Calculated properties

ordered In0.5Al0.5N (space group R3m, No. 160), +1% (0001) biaxial strain
functional: GGA-PBEsol
lattice strain perpendicular to the (0001) planes: -0.514 %

Cd4SeS3 (space group P-43m)
functional: PET-OMAD-S (machine-learned potential)
polycrystalline shear modulus in the Voigt-Reuss-Hill approximation: 15.52 GPa
VRH-averaged elastic modulus E: 42.73 GPa
largest normal-mode wavenumber at the simulation cell's Brillouin-zone center: 271.4 cm⁻¹
enthalpy of mixing ΔH_mix from the F-43m end members CdS and CdSe: 4.042 meV/atom
Voigt-Reuss-Hill Poisson ratio ν_VRH: 0.377
polycrystalline longitudinal sound velocity: 3.934 km/s

Ru2PtNi (space group P-6m2, No. 187)
functional: PET-OMAD-S (machine-learned potential)
polycrystalline shear modulus in the Voigt-Reuss-Hill approximation: 109.1 GPa
VRH-averaged elastic modulus E: 290.2 GPa
C11: 448.6 GPa
C12: 229.5 GPa
C13: 184.1 GPa
C33: 468.9 GPa

AuPd2In (space group P3m1, No. 156)
functional: r²SCAN
lowest zone-center optical phonon frequency (negative if imaginary): 49.97 cm⁻¹

rock-salt SrS (space group Fm-3m, No. 225)
functional: GGA-PBEsol
V/N: 26.7 Å³ per atom
experiment: volume = 27.26 Å³/atom (diffraction)

B3 AlAs
functional: rVV10
directional harmonic mean hole mass ⟨1/m_h*⟩⁻¹: 0.208 m0

ordered Ta0.5Nb0.5C (space group P-6m2, No. 187)
functional: GGA-PBEsol
remark: without LO-TO splitting
highest Γ-point phonon frequency: 693 cm⁻¹

Cu3Au-type PtCu3
functional: GGA-PBEsol
intraband plasma frequency ω_p (isotropic average): 6.620 eV
directionally averaged resistivity–mean free path product: 8.597 10⁻¹⁶ Ω m²

TaCo2Al (space group P4/mmm)
functional: r²SCAN
lowest zone-center optical phonon frequency (negative if imaginary): 145.7 cm⁻¹
ρ_ab (phonon-limited, 300 K): 18.52 μΩ cm
phonon contribution to the c-axis resistivity at 300 K: 14.92 μΩ cm
λ: 1.050
mean free path l_e of conduction electrons at 300 K: 9.611 nm

rock-salt YAs
functional: LDA
V/N: 23.1 Å³ per atom
experiment: volume = 24.21 Å³/atom (diffraction)

fluorite-type LaH2 (space group Fm-3m, No. 225), +3% (001) biaxial strain
functional: LDA
lowest zone-center optical phonon frequency (negative if imaginary): 825.8 cm⁻¹

AlP3N4 (space group P-43m, No. 215)
functional: PET-OMat-S (machine-learned potential)
V/N: 12.0 Å³ per atom

ordered In0.25Al0.75P (space group I-42m, No. 121)
functional: GGA-PBEsol
remark: without LO-TO splitting
highest Γ-point phonon frequency: 443 cm⁻¹

Pd2CuAu (space group P3m1, No. 156)
functional: optB88-vdW
theoretical VBM–CBM gap: 0.00 eV

LaSi2Ge2 (space group P-3m1, No. 164)
functional: GGA-PBEsol
remark: without LO-TO splitting
highest Γ-point phonon frequency: 316 cm⁻¹

ordered Ga0.5Al0.5P (space group P3m1, No. 156)
functional: GGA-PBEsol
remark: without LO-TO splitting
highest Γ-point phonon frequency: 436 cm⁻¹

zinc-blende ZnSe, -2.4% axial strain in the [001] direction
functional: PET-OMat-S (machine-learned potential)
directionally averaged lattice thermal conductivity κ_L at 300 K: 15.85 W/m-K
in-plane (⊥ c) lattice thermal conductivity at 300 K: 15.87 W/m-K
c-axis κ_lat at 300 K: 15.82 W/m-K
directionally averaged lattice thermal conductivity at 300 K without isotope scattering: 16.68 W/m-K
experiment: unstrained ZnSe (F-43m): thermal conductivity = 0.19 W/(cm K) (300 K, lattice part); unstrained ZnSe (cubic, F-43m): thermal conductivity = 18 W/(m K) (single crystal); unstrained ZnSe (sphalerite, F-43m): thermal conductivity = 19 W/(m K)

NaNSiO (space group R3m, No. 160)
functional: r²SCAN
D_calc: 2.060 g/cm³
average nearest-neighbor distance ⟨d_NN⟩: 1.772 Å
a: 3.625 Å
cell length c: 17.23 Å
avg. NN distance at the Si site (2 neighbors): 1.559 Å

AlBNAs (space group R3m, No. 160), +0.8% (10-10) biaxial strain
functional: PBE0
theoretical lowest direct bandgap: 2.042 eV

half-Heusler TiNiSi
functional: GGA-PBE
remark: without LO-TO splitting
highest Γ-point phonon frequency: 329 cm⁻¹

β-Li3N
functional: RPBE
V/N: 9.2 Å³ per atom
experiment: Li3N (P6/mmm): volume = 11.36 Å³/atom (diffraction)

ScNiBi (space group F-43m, No. 216), in the unit cell of YNiBi
functional: WC
largest on-site spin moment: 0.000 μ_B

K2Te (space group Fm-3m, No. 225), +2% axial strain in the [001] direction
functional: PET-OMat-S+D3(BJ) (machine-learned potential)
V/N: 44.4 Å³ per atom
experiment: unstrained K2Te (Fm-3m): volume = 45.15 Å³/atom (diffraction)

B19 WIr (space group Pmma)
functional: r²SCAN
theoretical VBM–CBM gap: 0.00 eV